Calculated properties

crystal, space group, case, theory, remark, result, measured
trigonal Ba3Fe2GeO9, "P-3m1, no. 164", -, GGA-PBEsol, -, bulk modulus B 163 GPa, -
orthorhombic Lu2Co3NiSi4, "Ibam, no. 72", "ordered, space group Ibam, 50% unlike pairs", HISS, doubtful: it includes the strain energy of another functional's geometry, total energy with respect to the C222-ordered phase -2.754 meV atom⁻¹, -
HfPdRuGa, F-43m, -, optB88-vdW, doubtful: it includes the strain energy of another functional's geometry, formation energy per atom -0.62 eV atom⁻¹, -
monoclinic C4I2F6Te, "C2/c, no. 15", -, HSE06+D3(BJ), -, "calculated direct gap Eg,dir 3.071 eV", -
monoclinic Fe3Si4, "C2/m, no. 12", FM ordering, DFT-LDA, -, magnetic moment 0.42 μB per atom, -
cubic YOH, "F-43m, no. 216", -, HSE06 hybrid DFT, -, average electron effective mass 0.61 m_0, -
monoclinic Cd2Hg2Se3S, "Pm, no. 6", -, HSE06 hybrid DFT, -, average distance from the Cd site to its 4 nearest neighbors 2.645 angstrom, -
monoclinic C3H9ClSi, "P21/m, no. 11", "+5.4% shear, axes [001] and [010]", HSE06+D3, -, calculated band gap Eg 7.23 eV, -
monoclinic Ag2CuIn4, "C2/m, no. 12", at 2 GPa, GGA-PBEsol, -, mean atomic volume 20.0 A^3/atom, -
B-ditantalum pentoxide, "C2/c, no. 15", "(100)-plane biaxial strain: +2%, cell clamped out of plane", BEEF-vdW, -, harmonic mean of the directional hole effective masses 4.330 m_0, -
Zr2Ta2C3, C2/m, -, r2SCAN meta-GGA, -, calculated band gap Eg 0.00 eV, -
orthorhombic perovskite yttrium orthoscandate, -, [001] axis strained uniaxially by -2%, evGW0@r²SCAN, -, "calculated direct gap Eg,dir 7.318 eV; median ħω of optical transitions 11.31 eV", -
hexagonal chromous sulfide, "P63/mmc, no. 194", -, PBEsol+SOC, not the ground state, N(E) within ~0.2 eV of EF 0.681 states/eV per atom; maximum atom-resolved spin moment 3.358 μ_B; maximum absolute local orbital moment 0.021 μ_B, "CrS (C2/c): ordered moment 3.4 μB (for Cr, 77 K)"
tetragonal Ti3HfCN3, "P4/mmm, no. 123", "uniaxial [110] strain of +4.5%, laterally clamped", GFN1-xTB (tight binding), -, energy relative to the unstrained structure 23.80 meV atom⁻¹; uniaxial stress σ (positive in tension) 15.16 GPa, -
La2RhPdB2N2, P-4m2, -, GGA-PBEsol, doubtful: it relaxed to a cell whose proportions differ from the given one's by over 8%, mean atomic volume 13.8 A^3/atom, -
triclinic C14H6Br2O2, "P-1, no. 2", at 8 GPa, rVV10, -, mean atomic volume 9.2 A^3/atom, "C14H6Br2O2 (P-1) at ambient pressure: volume 11.91 Å³/atom (100 K, diffraction)"